Within r²SCAN, Mg2 Si2 Sr1 (space group I4/mmm) (elements: metals) is found to have an energy of the cheapest swap of two unlike atoms of 1.95 eV.

Within HSE06, Li1 Mo1 S4 V1 (space group Pmma) is found to have a volume of 16.4 Å³/atom.

B2 Co1 Hf1 O6 (space group R$\bar{3}$) was studied in HSE06, where its energy of formation equals -2.65 eV/atom.

ordered NiGa$_{0.5}$Al$_{0.5}$ (space group P$\bar{6}$m2) was studied in r²SCAN, where its energy of formation equals -0.46 eV/atom.

Within a learned potential, on slabs that it relaxed and DFT didn't, C1 Lu2 Y1 (space group P6$_{3}$mc) is found to have a mean surface energy of the equilibrium shape, from slabs that a learned potential relaxed and DFT didn't of 1.29 J/m², a share of the equilibrium shape on its main form of face, from slabs that a learned potential relaxed and DFT didn't of 58 %, a flatness of the equilibrium shape, from slabs that a learned potential relaxed and DFT didn't of 1.19, an elongation of the equilibrium shape, from slabs that a learned potential relaxed and DFT didn't of 1 and a sphericity of the equilibrium shape, from slabs that a learned potential relaxed and DFT didn't of 0.92.

Within r2SCAN, against HSE06's band edges, a P-on-S substitution in Al6 Cu3 Li3 S13 Se1 Zn2 (space group P2) is found to have a defect's deepest level, from the nearer band edge of 0.51 eV and a dopant acceptor level above the valence-band top of 0.51 eV.

Within r²SCAN, the Co4 Fe3 Mn2 Pd9(109) surface (space group P4/mmm) is found to have a surface energy of 1.94 J/m2.

As3 Lu1 Zn3 (space group P$\bar{3}$m1) was studied in r²SCAN, where its net moment equals 0.00 μB/atom.

Within r²SCAN, MnAl30HfO48 (space group P1) is found to have a bulk modulus of 248 GPa.

In the lab, InTe (I4/mcm) shows a band gap of 0.22 eV (polycrystal, optical absorption). Within r2SCAN+rVV10, InTe (space group R3m) is found to have a computed band gap of 0.72 eV.

H2 Li2 Pd1 (space group I4/mmm) was studied in r²SCAN, where its mean surface energy of the equilibrium shape equals 0.48 J/m², its share of the equilibrium shape on its main form of face equals 49 %, its flatness of the equilibrium shape equals 1.83, its elongation of the equilibrium shape equals 1, its sphericity of the equilibrium shape equals 0.80 and its formation energy of a 5 nm particle equals -0.419 eV per atom.

Within r2SCANh, Ac3 Cd1 P3 Te1 (space group R3m) is found to have a net moment of 0.00 μB/atom.

HgF2·H2O (space group P21/c) was studied in r2SCAN+rVV10, where its energy above competing phases equals 33 meV/atom.

Within r²SCAN, Sn2Ge2O7 (space group P-1) is found to have an energy of formation of -1.68 eV/atom.

Within RPA, on RPBE's structures, the Rh1 Sb1 Zn1(111) surface (space group F$\bar{4}$3m) (sites: 1) is found to have an adsorption energy of H in the RPA of -0.07 eV.

the Ga2 La1 Pd2(001) surface (space group I4/mmm) was studied in the study of adsorption in HSE06+D4 (starting from r2SCAN's structures), where its adsorption energy of H by HSE06+D4 equals -0.53 eV, its adsorption energy of CO by HSE06+D4 equals -1.66 eV and its adsorption energy of H less that of CO by HSE06+D4 equals 1.14 eV.